DFT results

[PBE+D3(BJ)] W3MoS8 [P-6m2, #187], -0.75% biaxial strain in the (0001) plane (remark: without LO-TO splitting): highest zone-center phonon frequency = 470 cm⁻¹
[MACE-MPA-0 (machine-learned potential)] Y2TaNbO8 [C2] (remark: without LO-TO splitting): highest zone-center phonon frequency = 774 cm⁻¹
[DFT (LDA)] TiCo2Al [P4/mmm] (remark: without LO-TO splitting): highest zone-center phonon frequency = 411 cm⁻¹
[DFT-PBEsol] CO2 [P42/mnm, #136] (remark: without LO-TO splitting): highest zone-center phonon frequency = 1148 cm⁻¹ [lab value: CO2 (alpha-CO2 (cubic), Pa-3): highest zone-centre phonon = 2344 cm⁻¹ (film, 65 K, infrared transmission spectroscopy)]
[PET-MAD-S 1.6 (machine-learned potential)] InGa5Al2As8 [Cm, #8] (remark: without LO-TO splitting): highest zone-center phonon frequency = 366 cm⁻¹
[SevenNet-l3i5 (machine-learned potential)] LaLuIn2O6 [I-42m] (remark: without LO-TO splitting): highest zone-center phonon frequency = 759 cm⁻¹
[PET-OMat-S (machine-learned potential)] Ge2SSe, 2D slab (remark: without LO-TO splitting): highest zone-center phonon frequency = 317 cm⁻¹
[DFT-PBEsol] AgIn [P4/mmm, #123] (remark: without LO-TO splitting): highest zone-center phonon frequency = 127 cm⁻¹
[rev-vdW-DF2] α-GeS, +3.6% biaxial strain in the (100) plane (remark: without LO-TO splitting): highest zone-center phonon frequency = 321 cm⁻¹
[PET-OMAD-S+D3(BJ) (machine-learned potential)] θ-Al2O3 [C2/m] (remark: without LO-TO splitting): highest zone-center phonon frequency = 825 cm⁻¹ [lab value: Al2O3 (corundum, R-3c): highest zone-centre phonon = 751 cm⁻¹ (ceramic, Raman backscattering)]
[PBE+D3(BJ)] Hf3S4Se2 [P-3m1, #164], +2% biaxial strain in the (0001) plane, other dimensions held (remark: without LO-TO splitting): highest zone-center phonon frequency = 313 cm⁻¹
[MACE-MPA-0 (machine-learned potential)] La2YAlO6 [P4/mmm, #123] (remark: without LO-TO splitting): highest zone-center phonon frequency = 795 cm⁻¹
[MACE-MPA-0 (machine-learned potential)] Sc3InAlN5 [R3m, #160] (remark: without LO-TO splitting): highest zone-center phonon frequency = 647 cm⁻¹
[MACE-MPA-0 (machine-learned potential)] WC-type NbN (remark: without LO-TO splitting): highest zone-center phonon frequency = 547 cm⁻¹
[DFT-PBEsol] Al2NP [R3m], +2.4% biaxial strain in the (0001) plane (remark: without LO-TO splitting): highest zone-center phonon frequency = 641 cm⁻¹
[DFT-PBE] wurtzite CuI [P63mc] (remark: without LO-TO splitting): highest zone-center phonon frequency = 148 cm⁻¹ [lab value: CuI (F-43m): highest zone-centre phonon = 133 cm⁻¹ (single crystal, 80 K, Raman)]
[PBE+D3(BJ)] WMoS4 [P-6m2, #187] (remark: without LO-TO splitting): highest zone-center phonon frequency = 467 cm⁻¹
[DFT-r2SCAN] KCd4P3 [R-3m, #166] (remark: without LO-TO splitting): highest zone-center phonon frequency = 270 cm⁻¹
[MACE-MPA-0 (machine-learned potential)] Hg5S4Se [Cm, #8] (remark: without LO-TO splitting): highest zone-center phonon frequency = 255 cm⁻¹
[MEAM (force field)] PtCu [P4/mmm], at 12 GPa (remark: without LO-TO splitting): highest zone-center phonon frequency = 225 cm⁻¹
[DFT-PBEsol] AlGaPN [Pm] (remark: without LO-TO splitting): highest zone-center phonon frequency = 665 cm⁻¹
[DFT (LDA)] NiSi2 [Fm-3m] (remark: without LO-TO splitting): highest zone-center phonon frequency = 343 cm⁻¹
[PET-MAD-S 1.6+D3(BJ) (machine-learned potential)] CuPt-ordered In2PAs, -1% uniaxial strain along [0001] (remark: without LO-TO splitting): highest zone-center phonon frequency = 308 cm⁻¹
[PET-OMAD-S (machine-learned potential)] fluorite-type LaH2 [Fm-3m] (remark: without LO-TO splitting): highest zone-center phonon frequency = 785 cm⁻¹
[PBE+D3(BJ)] HfZrS3Se [P3m1, #156], +2% uniaxial strain along [0001], other dimensions held (remark: without LO-TO splitting): highest zone-center phonon frequency = 330 cm⁻¹
[DFT-PBE] TiWO5 [I4mm, #107] (remark: without LO-TO splitting): highest zone-center phonon frequency = 999 cm⁻¹
[DFT-PBE] NaNdO2 [I41/amd, #141], on the lattice of NaGdO2 (remark: without LO-TO splitting): highest zone-center phonon frequency = 497 cm⁻¹
[DFT-PBE] Zr3Si3N8 [P-6], on the lattice of Ti3Si3N8 (remark: without LO-TO splitting): highest zone-center phonon frequency = 995 cm⁻¹
[EAM (force field)] TiAgAl2 [P4/mmm, #123] (remark: doubtful: it relaxed to a cell whose proportions differ from the given one's by over 8%; without LO-TO splitting): highest zone-center phonon frequency = 273 cm⁻¹
[PET-OMat-S (machine-learned potential)] K3ZnCl5 [I4/mcm, #140] (remark: without LO-TO splitting): highest zone-center phonon frequency = 297 cm⁻¹
[DFT-PBE] CdZnSSe [Pmm2, #25], +1% biaxial strain in the (010) plane (remark: without LO-TO splitting): highest zone-center phonon frequency = 251 cm⁻¹
[DFT-PBE] LiAg2Cd [Fm-3m, #225] (remark: without LO-TO splitting): highest zone-center phonon frequency = 282 cm⁻¹